AlBaSn3 (space group C2/m, #12) by r2SCAN → magnetization M 0.00 μ_B/atom
N3NbSnSr (space group P4/nmm, #129) by r2SCAN → magnetization M 0.00 μ_B/atom
DyF6K3 (space group P-62m, #189) by r2SCAN → crystallographic density D_x 2.67 g/cm^3, decomposition energy (negative if stable) 155 meV per atom
VO (space group P42/mmc) by r2SCAN+U → average volume per atom 12.1 Å^3/atom; vs lab value: VO (Fm-3m): volume 8.74 Å³/atom (diffraction)
AlWO5 (space group Pc) by r2SCAN+rVV10 → largest local moment 0.56 Bohr magnetons, magnetization 0.00 T, energy gain of the FM state over the most stable alternative spin configuration -5 meV per magnetic atom
Fe3GeTa2 (space group P6_3/mmc, #194) by r2SCAN → shear elastic modulus 104 GPa, E 265 GPa
BaGeLi2 (101) (space group Pmmn, #59) by r2SCAN → specific surface energy 0.47 J/m2
AlHf6P2 (space group I4/mmm, #139) by r2SCAN+rVV10 → calculated bandgap 0.00 eV